Computed values

PBEsol gives rhombohedral Cd4SSe2Te [R3m, No. 160] a cell volume per atom of 22.7 Å3/atom. SOGGA gives cubic RuNiPtTi [F-43m, No. 216] a cell volume per atom of 13.5 Å3/atom. r2SCAN predicts that rhombohedral Na2MgZnF6 [R3, No. 146] has a cell volume per atom of 11.8 Å3/atom. PBEsol gives orthorhombic HfSnO4 [Pmn21, No. 31] a cell volume per atom of 12.3 Å3/atom. PBEsol predicts that monoclinic TiTaO4 [P2/c, No. 13] has a cell volume per atom of 11.0 Å3/atom. rev-vdW-DF2 gives ZrS2 [R-3m] a cell volume per atom of 22.7 Å3/atom. r2SCAN+D3(BJ) gives V3S2Se4 [P3m1] a cell volume per atom of 19.9 Å3/atom. PBEsol predicts that RuCu3Al5 [I-4m2] (+1.2% uniaxial strain along [100]) has a cell volume per atom of 15.4 Å3/atom. PBEsol gives orthorhombic LiCuAg3Zn4 [Imm2, No. 44] a cell volume per atom of 14.3 Å3/atom. r2SCAN predicts that orthorhombic Zr2Fe8SiGe3 [Amm2, No. 38] (non-spin-polarized) has a cell volume per atom of 12.8 Å3/atom. MACE-MPA-0 (machine-learned potential) predicts that trigonal NdAlSi2 [P-3m1, No. 164] (under biaxial strain of +1.6% in the (0001) plane) has a cell volume per atom of 21.1 Å3/atom. r2SCAN gives rhombohedral Sc4Ag2ZnAl [R-3m, No. 166] a cell volume per atom of 19.6 Å3/atom. r2SCAN predicts that tetragonal Ta2MnPd9 [P4/mmm, No. 123] has a cell volume per atom of 15.1 Å3/atom. PET-OMat-S (machine-learned potential) gives rhombohedral LaPb2BiO6 [R-3, No. 148] a cell volume per atom of 17.2 Å3/atom. SevenNet-0 (machine-learned potential) predicts that cubic Pr3Sn [Pm-3m, No. 221] has a cell volume per atom of 31.4 Å3/atom. PBEsol gives orthorhombic MnFe6Al5 [Cmmm, No. 65] (under biaxial strain of -1% in the (001) plane) a cell volume per atom of 11.2 Å3/atom. PBEsol gives tetragonal SnCl2F [I4/mmm, No. 139] a cell volume per atom of 29.2 Å3/atom. SevenNet-0 (machine-learned potential) predicts that orthorhombic TaV3Ir2Co4 [Pmc21, No. 26] has a cell volume per atom of 13.1 Å3/atom. PET-MAD-S 1.6 (machine-learned potential) predicts that orthorhombic Zr5Ga6 [Cmmm, No. 65] has a cell volume per atom of 18.9 Å3/atom. r2SCAN predicts that rhombohedral NiGe3S2Te2 [R-3m, No. 166] has a cell volume per atom of 20.5 Å3/atom. HSE06 gives orthorhombic Rh2Cu7 [Fmmm, No. 69] a cell volume per atom of 12.4 Å3/atom. MACE-MPA-0 (machine-learned potential) gives triclinic HfTiZr2O2 [P1, No. 1] a cell volume per atom of 15.0 Å3/atom. r2SCAN predicts that trigonal Ga4P2AsSb [P3m1, No. 156] has a cell volume per atom of 22.9 Å3/atom. PBEsol predicts that RaAs2O6 [P-31m] has a cell volume per atom of 14.1 Å3/atom. PBEsol predicts that orthorhombic Co7LiCu4 [Pmm2, No. 25] has a cell volume per atom of 10.8 Å3/atom. PET-OMat-S (machine-learned potential) predicts that orthorhombic Zr2HgAl [Cmmm, No. 65] has a cell volume per atom of 20.5 Å3/atom. PBEsol predicts that rhombohedral BeZn3S2Se2 [R3m, No. 160] has a cell volume per atom of 19.4 Å3/atom. PET-OMat-S (machine-learned potential) gives tetragonal Ca2CuAgNiO2S2 [I-4m2, No. 119] a cell volume per atom of 15.3 Å3/atom. PBEsol gives orthorhombic NbAs [Pnma, No. 62] a cell volume per atom of 17.4 Å3/atom. Experimentally, NbAs (I41md) has a volume of 17.39 Å³/atom (diffraction). HSE06+D3 predicts that ZrSnTe4 [Cmc21] has a cell volume per atom of 31.9 Å3/atom. HSE06 gives Sc2LiAgTe4 [Ima2] a cell volume per atom of 26.7 Å3/atom. GFN1-xTB (tight binding) gives CuAu-ordered InGaP2 [P-4m2] (+1.2% biaxial strain in the (001) plane) a cell volume per atom of 24.3 Å3/atom.